Calculated properties

compound, space group, case, method, remark, result, experimental value
rhombohedral ZrSiC2, "R3m, no. 160", +1.5% [0001] uniaxial strain, r2SCAN meta-GGA, without LO-TO splitting, top optical phonon 756 cm⁻¹, -
rhombohedral LiNbS3, "R3c, no. 161", -, r2SCAN+D3(BJ)-ATM, -, lowest optical phonon at the zone centre (negative if imaginary) 82.92 cm⁻¹, -
orthorhombic Ag2SO4, "Fddd, no. 70", (100) in-plane biaxial strain of -3%, r2SCAN meta-GGA, doubtful, hole mass (harmonic mean over directions) 1.486 m_e, -
MnFePd3Ni3, Pmmm, -, DFT (PBEsol), -, volume 12.5 Å³ per atom, -
PbSrTiZrO6, F-43m, -, DFT (PBE), doubtful, hole mass (harmonic mean over directions) 1.456 m_e, -
tetragonal Ba2ZrPbO6, "I4/m, no. 87", -, r2SCAN meta-GGA, doubtful, hole mass (harmonic mean over directions) 1.911 m_e, -
Pb2ZrGeO6, Pmm2, -, DFT-LDA, -, mean electron mass 0.75 electron masses, -
rhombohedral TaNb2MoC3, "R3m, no. 160", -, MACE-MPA-0 (machine-learned potential), -, bulk modulus 281 GPa, -
hexagonal ScCdGe, "P63mc, no. 186", -, rSCAN, -, density of states within about 0.2 eV of the Fermi level 0.392 states/eV per atom, -
trigonal Cd6SeSTe4, "P3, no. 143", +1.2% [1-100] uniaxial strain, PBE0@PBE, -, calculated band gap 1.78 eV, -
ReSSe, -, freestanding sheet, DFT (PBEsol), -, energy of formation -0.35 eV per atom, -
cubic MgZnAl4O8, "F-43m, no. 216", (001) in-plane biaxial strain of +1.5%, SevenNet-l3i5 (machine-learned potential), -, "energy relative to the unstrained cell 3.239 meV/atom; mean in-plane stress, positive in tension 3.495 GPa", -
tetragonal Gd2CuO4, "I4/mmm, no. 139", -, WC, -, net moment 2.00 μB per atom, -
monoclinic Ir2PtNiSi4, "Pm, no. 6", +2.4% [100] uniaxial strain, DFT (PBE), -, "density of states within about 0.2 eV of the Fermi level 0.284 states/eV per atom; energy relative to the unstrained cell 6.634 meV/atom; uniaxial stress, positive in tension 5.768 GPa", -
rhombohedral Fe6AgSn4, "R-3m, no. 166", -, DFT (PBE), -, calculated band gap 0.00 eV, -
hcp Cd, -, (0001) in-plane biaxial strain of -4.5%, DFT (PBEsol), -, lowest optical phonon at the zone centre (negative if imaginary) 38.81 cm⁻¹, -
monoclinic TaNb2N3, "P2/m, no. 10", -, r2SCAN+rVV10, doubtful: it includes the strain energy of another functional's geometry, energy of formation -1.16 eV per atom, -
MgCdBr4, -, sheet, DFT (PBE), -, ionization potential 7.19 eV, -
Ni, -, -, SevenNet-0 (machine-learned potential), -, shear modulus (Hill average) 83.34 GPa; Young's modulus (Hill average) 222.6 GPa; elastic constant C11 292.3 GPa; elastic constant C12 191.7 GPa; elastic constant C44 116.9 GPa, "shear modulus = 77 GPa (approximate), Young's modulus = 210 GPa (298 K), C11 = 247 GPa (fcc), C12 = 154.9 GPa (single crystal, 300 K), C44 = 124.2 GPa (single crystal, 300 K)"
tetragonal PbTi2ZrO6, "P4/mmm, no. 123", -, r2SCAN meta-GGA, -, net moment 0.17 μB per atom, -
rhombohedral ReNa2Cl6, "R-3, no. 148", -, rVV10, not the ground state, hole mass (harmonic mean over directions) 1.838 m_e; shear modulus (Hill average) 6.24 GPa; Young's modulus (Hill average) 16.89 GPa; elastic constant C11 27.07 GPa; elastic constant C12 16.18 GPa; elastic constant C13 14.53 GPa, -
monoclinic FeSbTe4, "P2/m, no. 10", sheared by +3.6% between the [010] and [001] axes, DFT-LDA, -, density of states within about 0.2 eV of the Fermi level 0.625 states/eV per atom, -
hexagonal NbCu2, "P6422, no. 181", external pressure of 4.5 GPa, MACE-MPA-0 (machine-learned potential), -, volume 14.2 Å³ per atom, -
CuMnO2, P-1, at 10 GPa, DFT-LDA, -, calculated band gap 0.00 eV, -
tetragonal Pb2TiSnO6, "P4mm, no. 99", (110) in-plane biaxial strain of +3.6%, DFT (PBE), -, mean electron mass 0.47 electron masses, -
triclinic Na7LiB4O10, "P1, no. 1", (001) in-plane biaxial strain of +1%, DFT (PBE), -, lattice constant a 6.502 Å; lattice constant b 6.589 Å; lattice constant c 6.653 Å; density 2.395 g/cm³; mean distance to the nearest neighbour 1.710 Å; shortest distance from Li to its first shell of neighbours 2.021 Å, -
Pb2TiTaO6, P4/mmm, -0.8% uniaxial strain along [110], MACE-MPA-0 (machine-learned potential), -, volume 13.2 Å³ per atom, -
Mo, -, -, BLYP, -, volume 16.5 Å³ per atom, volume = 15.57 Å³/atom (diffraction)
monoclinic PtNi3GeSi3, "Pm, no. 6", -, DFT-LDA, -, lattice constant a 5.236 Å; lattice constant b 3.414 Å; lattice constant c 5.696 Å; density 8.612 g/cm³; mean distance to the nearest neighbour 2.301 Å; β of the conventional cell 90.38 °, -
AgFe2BiO4, P4/nmm, -, PBE+U, -, volume 16.4 Å³ per atom, -
WTaCo6, P-6m2, at 20 GPa, CHGNet 0.3.0 (machine-learned potential), -, volume 10.9 Å³ per atom, -
orthorhombic SiO2, "Pna21, no. 33", -2.25% [001] uniaxial strain, DFT (PBE), -, volume 15.1 Å³ per atom, unstrained SiO2 (P3121): volume = 12.58 Å³/atom (diffraction)